First-principles data

GGA-PBEsol gives Nb4W3Mo2 [P-3m1, No. 164] (remark: without LO-TO splitting) a highest Γ-point phonon frequency of 250 cm^-1.

HSE gives Y2ZrScP2 [Immm, No. 71] (-1.6% biaxial strain in the (001) plane) (remark: without LO-TO splitting) a highest Γ-point phonon frequency of 276 cm^-1.

MACE-MPA-0 (machine-learned potential) predicts that Li6NI3 [P-3m1, No. 164] (remark: without LO-TO splitting) has a highest Γ-point phonon frequency of 654 cm^-1.

MACE-MPA-0 (machine-learned potential) predicts that Y2AsN [P4/mmm, No. 123] (at 10 GPa) (remark: without LO-TO splitting) has a highest Γ-point phonon frequency of 322 cm^-1.

r²SCAN predicts that Ti5Ta [P-62m, No. 189] (remark: without LO-TO splitting) has a highest Γ-point phonon frequency of 281 cm^-1.

GGA-PBEsol predicts that BaSrAuP [F-43m] (remark: without LO-TO splitting) has a highest Γ-point phonon frequency of 151 cm^-1.

r²SCAN predicts that MnFe [Cmmm, No. 65] (remark: doubtful: it relaxed to a cell whose proportions differ from the given one's by over 8%; without LO-TO splitting) has a highest Γ-point phonon frequency of 293 cm^-1.

PET-OMat-S (machine-learned potential) gives NiGeN2 [P6_3/mmc, No. 194] (remark: without LO-TO splitting) a highest Γ-point phonon frequency of 689 cm^-1.

HSE predicts that rock-salt ZnO [Fm-3m] (-1% uniaxial strain along [001]) (remark: without LO-TO splitting) has a highest Γ-point phonon frequency of 271 cm^-1. In the lab, unstrained ZnO (P63mc) shows a highest zone-centre phonon of 551.7 cm⁻¹ (single crystal, 10 K, inelastic neutron scattering).

HSE predicts that Sn2Se [P63/mmc] (remark: without LO-TO splitting) has a highest Γ-point phonon frequency of 141 cm^-1.

MEAM (force field) predicts that Mn3Co [Pmmm, No. 47] (remark: without LO-TO splitting) has a highest Γ-point phonon frequency of 230 cm^-1.

vdW-DF-C09 gives ScFBrI [R3m] (remark: without LO-TO splitting) a highest Γ-point phonon frequency of 339 cm^-1.

MACE-MPA-0 (machine-learned potential) gives Au2MgZn [P4/mmm] (remark: without LO-TO splitting) a highest Γ-point phonon frequency of 236 cm^-1.

HSE gives Zr2AuAg [Pmmm] (remark: doubtful: it relaxed to a cell whose proportions differ from the given one's by over 8%; without LO-TO splitting) a highest Γ-point phonon frequency of 193 cm^-1.

GFN1-xTB (tight binding) gives Pb4SSe2Te [P2/m, No. 10] (-0.8% biaxial strain in the (001) plane) (remark: without LO-TO splitting) a highest Γ-point phonon frequency of 226 cm^-1.

GGA-PBEsol predicts that Li2TlI3 [P-4m2, No. 115] (at 4 GPa) (remark: without LO-TO splitting) has a highest Γ-point phonon frequency of 434 cm^-1.